DFT results

r²SCAN+rVV10 predicts that AgZn$_{3}$ScSe$_{5}$ [P3m1] has a calculated direct gap E$_{g}$^dir of 1.70 eV.
HSE gives NaBiO$_{2}$ [Fdd2] a calculated direct gap E$_{g}$^dir of 2.29 eV.
HSE predicts that V$_{2}$MoO$_{8}$ [C2/m] has a calculated direct gap E$_{g}$^dir of 1.84 eV.
r²SCAN+rVV10 gives zinc blende lithium iodide [F$\bar{4}$3m] a calculated direct gap E$_{g}$^dir of 5.03 eV. Experimentally, LiI (rock salt, Fm-3m) has a band gap of 6.1 eV (mostly low-temperature values).
HSE gives SiC2F8 [C2] a calculated direct gap E$_{g}$^dir of 8.34 eV.
r²SCAN+rVV10 gives MgZr$_{2}$SnO$_{6}$ [P2$_{1}$/c] a calculated direct gap E$_{g}$^dir of 1.05 eV.
HSE06+D3 gives La$_{2}$Co$_{2}$S$_{5}$ [Pnma] a calculated direct gap E$_{g}$^dir of 2.00 eV and a ρ$_{calc}$ of 5.00 g cm⁻³.
HSE predicts that CsAuHg [Pnma] has a calculated direct gap E$_{g}$^dir of 1.17 eV and a calculated electronic band gap E$_{g}$ with SOC included of 1.08 eV.
r²SCAN+U gives Sr$_{2}$YGaO$_{5}$ [P2$_{1}$/c] a calculated direct gap E$_{g}$^dir of 3.97 eV.
HSE gives byströmite (magnesium antimonate) a calculated direct gap E$_{g}$^dir of 3.20 eV. In the lab, it shows an optical gap of 4.05 eV (the middle of three measurements from 3.86 to 4.3 eV, at an unstated temperature).
HSE gives Rb$_{3}$SiTe$_{3}$ [C2/m] a calculated direct gap E$_{g}$^dir of 2.83 eV.
r²SCAN+U+rVV10 predicts that Bi$_{2}$FeO$_{5}$ [Pnnm] has a calculated direct gap E$_{g}$^dir of 1.44 eV.
r²SCAN+rVV10 predicts that Bi$_{2}$Ge$_{2}$S$_{5}$ [Pnma] has a calculated direct gap E$_{g}$^dir of 1.32 eV.
HSE gives MgZn$_{2}$BeTe$_{4}$ [I$\bar{4}$] a calculated direct gap E$_{g}$^dir of 2.78 eV.
HSE predicts that MgBeH$_{4}$ [Pnma] has a calculated direct gap E$_{g}$^dir of 5.36 eV.
HSE gives Sb(TeO$_{3}$)Cl [R32] a calculated direct gap E$_{g}$^dir of 4.14 eV.
r²SCAN+rVV10 gives ordered Sn$_{0.75}$Ge$_{0.25}$Te [R3m] a calculated direct gap E$_{g}$^dir of 0.24 eV.
HSE predicts that LiB2CN [Pnma] has a calculated direct gap E$_{g}$^dir of 2.83 eV.
HSE gives Li$_{3}$WO$_{4}$(OH) [P1] a calculated direct gap E$_{g}$^dir of 5.39 eV and a calculated electronic band gap E$_{g}$ with SOC included of 5.27 eV.
r²SCANh predicts that Tl$_{6}$Mg$_{5}$PdO$_{16}$ [P2/m] has a calculated direct gap E$_{g}$^dir of 1.72 eV and a ρ$_{calc}$ of 7.98 g cm⁻³.
r²SCAN gives Rb3Y2(AsO4)3 [Ia-3d] a calculated direct gap E$_{g}$^dir of 4.06 eV.
HSE gives PdS2O7 [P63/m] a calculated direct gap E$_{g}$^dir of 2.33 eV and a calculated electronic band gap E$_{g}$ with SOC included of 2.34 eV.
r²SCAN gives ordered Cs$_{2}$SbI$_{0.5}$BrCl$_{4.5}$ [I$\bar{4}$m2] a calculated direct gap E$_{g}$^dir of 0.28 eV and a calculated electronic band gap E$_{g}$ with SOC included of 0.17 eV.
r²SCAN gives BaYCuO$_{3}$ [P2/c] a calculated direct gap E$_{g}$^dir of 2.49 eV.